Simulation summary

cubic CaF2, -2% biaxial strain parallel to (001) by PBE+D3(BJ) → calculated bandgap energy 7.4 eV; vs experimental value: unstrained CaF2 (Fm-3m): band gap 11.8 eV (indirect)
4H-SiC, 2.5 GPa by GW (G0W0 from PBEsol) → calculated bandgap energy 3.1 eV; vs experimental value: SiC (4-layer polytype, P63mc) at ambient pressure: band gap 3.27 eV (optical)
zinc-blende SiGe by LAK → calculated bandgap energy 1.2 eV; vs experimental value: Si0.5Ge0.5 (alloy, amorphous): optical gap 1.45 eV (film, hydrogenated a-Si,Ge:H, about 50 at.% Ge, glow discharge, Tauc plot)
Al2Ni2Co in Imm2 by DFT (PBEsol) → calculated bandgap energy 0.0 eV